First-principles data

silver hafnium niobium oxide AgHfNbO5 (C2/c); DFT (r2SCAN); calculated VBM–CBM gap: 2.66 eV
intermetallic Ti2Au3Ag (P4mm), with the lattice vectors of Sc2Au3Ag; DFT-PBEsol; DOS within ~0.2 eV of EF: 0.661 states/eV per atom; degree of spin polarisation around EF: 37.48 %; maximum site-projected spin moment: 0.387 μ_B; intraband plasma frequency ωp (isotropic average): 2.365 eV; free-carrier plasma energy in the ab plane: 2.628 eV; c-axis unscreened plasma energy: 1.722 eV
cesium peroxide (CsO) (Cmce), +2.25% [010] uniaxial strain; GAM; calculated VBM–CBM gap: 1.33 eV
coesite (SiO2) (C2/c), -0.5% biaxial strain in the (010) plane; DFT (r2SCAN) (remark: without LO-TO splitting); highest optical phonon frequency at Γ: 1231 cm^-1; vs measured: unstrained SiO2 (P42/mnm): highest zone-centre phonon 966.2 cm⁻¹ (Raman)
Ca3Ga3Ge2SbO14 (P321); DFT (r2SCAN) (remark: without LO-TO splitting); highest optical phonon frequency at Γ: 832 cm^-1
ordered NbW0.5Mo0.5C2 (Cm); DFT (r2SCAN); calculated VBM–CBM gap: 0.00 eV
calcium iron carbide CaFeC (P4/nmm); DFT (LDA); DOS within ~0.4 eV of EF: 0.621 states/eV per atom
gahnite (zinc aluminate), -2.25% [111] uniaxial strain; PET-OMat-S (machine-learned potential); E_strain: 5.228 meV atom⁻¹; uniaxial stress (+ tensile, − compressive): -7.596 GPa
RbNaCd2P2 (P4mm), on the lattice of RbNaMg2P2; DD-RSH-CAM; calculated VBM–CBM gap: 1.01 eV
CaGa2As2O7 (R32); hybrid DFT (HSE06); heat of formation: -1.89 eV/atom
silver orthophosphate (Ag3PO4) (P-3m1), +0.5% [11-20] uniaxial strain; hybrid DFT (HSE06); calculated VBM–CBM gap: 1.69 eV
intermetallic Zr4RhGa (I422); MS-PBEl; V/N: 19.9 Å³/atom